Formula; Space group; Case; Functional; Result; observed
defect chalcopyrite mercury gallium selenide (100); -; -; HSE06, with the vacuum from r2SCAN+rVV10; "ionisation energy by HSE06 at the most stable face 6.66 eV; electron affinity by HSE06 4.70 eV"; -
ThIr2; Fd-3m; -; r²SCAN; "density 18.11 g/cm³; cohesive energy 7.59 eV/atom; states at Fermi level 1.04 per eV per atom"; -
ZnTe containing 10^17 P atoms/cm³, grown at 700 °C and anion richness 0.4 (0 = anion-poor, 1 = anion-rich); -; -; our DFT code (r2SCAN); "log10 of the holes per cm³ 17.50; acceptor level 0.0447 eV; supersaturation -0.984 eV"; -
Al Σ11(113) grain boundary co-doped with Pt and Y; -; -; VASP (PBEsol); "boundary energy -0.042 J/m²; work of separation 2.05 J/m²; segregation energy -0.248 eV per solute"; -
gamma-sodium molybdate; -; start: r²SCAN; G0W0 from r2SCAN; "least direct gap by G0W0 from r2SCAN 7.30 eV; excess of the least direct gap over the band gap by G0W0 from r2SCAN 0.03 eV"; Na2MoO4 (Fd-3m): optical gap = 4.57 eV (absorption edge from [F(R)hv]^2 plot, UV-Vis diffuse reflectance)
H–Si–CH2–Si–Br surface dimer; -; -; GGA-PBE; "strain and crowding energy 0.35 eV per dimer; ionisation energy 4.96 eV"; -
NaScZrTe4; R3m; pH: 7; a Pourbaix diagram (r2SCAN+rVV10, with tabulated energies of ions and oxides); "driving force to decompose in water at pH 7 and 1.23 V 4.38 eV per atom; share of its atoms other than O and H that dissolve or leave as gas at pH 7 and 1.23 V 64 %; volume of the solids with oxygen that it turns into at pH 7 and 1.23 V, over its own 0.4"; -
350 °C-annealed AlAs with a GaAs content of 40% and magnesium doping of 10^18 cm⁻³ (growth conditions: 520 °C, anion share 0.8, 10^−3 bar hydrogen); -; -; our DFT code (r2SCAN); "log10 of the holes per cm³ 17.86; acceptor level 0.0462 eV; supersaturation -0.0908 eV"; -
TbCo2In; Pmma; -; r²SCAN; formation energy -0.30 eV/atom; -
Bi2Si6O15; P63/m; -; G0W0 from r2SCAN (with r2SCAN's spin-orbit coupling added); "computed least direct gap by G0W0 with spin-orbit coupling 6.92 eV; computed excess of the least direct gap over the band gap by G0W0 with spin-orbit coupling 0.00 eV"; -
ScBe3AlC3 (11-20); R3m; -; r²SCAN; ionization potential 4.24 eV; -
LaPt (100); Fm-3m; -; GGA-PBE; surface energy 0.64 J/m2; -